Ti2WO6 [Pmn21]
functional: r2SCAN+U
heat of formation: -2.85 eV/atom

LuHfCo₄ [No. 216]
functional: r²SCAN
heat of formation: -0.21 eV/atom

CuTiSe₂ [No. 160], no spin
functional: r²SCAN
heat of formation: -0.87 eV/atom

AgFeS2 [Pna21]
functional: HSE
calculated E_gap: 1.84 eV
measured: AgFeS2 (I-42d): band gap 0.88 eV (nanostructure, optical measurements on nanowire ensembles)

CaCu₃TiTc₃O₁₂ [No. 148]
functional: r2SCAN+U
calculated smallest direct gap: 0.13 eV

ZrTiVO₆ [No. 33]
functional: r2SCAN+U
V/N: 10.4 Å³/atom

Ti2Fe3Si [P63/mmc]
functional: GGA-PBEsol
incompressibility: 203 GPa

BaMoO₃F₂ [No. 2], gap: HSE06, wavelength: 204, thickness: 500
functional: r2SCAN with independent particles and HSE06's gap, at long wavelengths
long-wavelength refractive index (IPA): 1.81
static birefringence Δn (IPA): 0.211

ScIn3O3 [C2/m]
functional: r²SCAN
heat of formation: -1.94 eV/atom

V₃Re₄Mn [No. 229]
functional: r²SCAN
shear modulus G: 141 GPa
Young's modulus: 363 GPa

CoPd₁₁Tl₄BH [No. 123]
functional: a learned potential, on a structure that the potential relaxed and DFT didn't
V_MLIP (MLIP-relaxed geometry, not DFT-relaxed): 14.56 Å³/atom
ΔEf with both energy and relaxation from an ML potential instead of DFT: -0.281 eV/atom
ML-potential decomposition energy (negative if stable, structure relaxed by the potential and not by DFT): 54 meV atom⁻¹

Fe₆Al₂C [No. 225]
functional: GGA-PBEsol
theoretical density: 6.94 g cm⁻³
energy relative to competing phases: 14 meV atom⁻¹
density of states at the Fermi level: 0.93 per eV per atom

InTiN2 [R3m]
functional: r²SCAN
magnetization M: 0.00 μB/atom

LiMgNi₂Ti₈N₁₂ [No. 12], double counting: fixed, bands: pbesol, kelvin: 600
functional: PBEsol+DMFT at 600 K with a fixed double counting, paramagnetic
DMFT spectral gap in the paramagnetic state: 0.0 eV
m*/m_DFT from DMFT: 3.21
DMFT-calculated electronic heat capacity coefficient per f.u.: 97.1 mJ/(mol K²)
DMFT long-time local moment along one axis in the paramagnetic state, maximum over sites: 0.60 Bohr magnetons
largest DMFT instantaneous on-site magnetic moment (z component): 1.37 Bohr magnetons

LiCrB₂O₅(OH) [No. 5]
functional: r2SCAN+U
maximum local magnetic moment: 2.33 Bohr magnetons
magnetic polarization J: 0.28 T
min(E_non-FM) − EFM: 6 meV per magnetic atom

BaCe2O2N2 [R-3m]
functional: HSE
calculated E_gap: 1.99 eV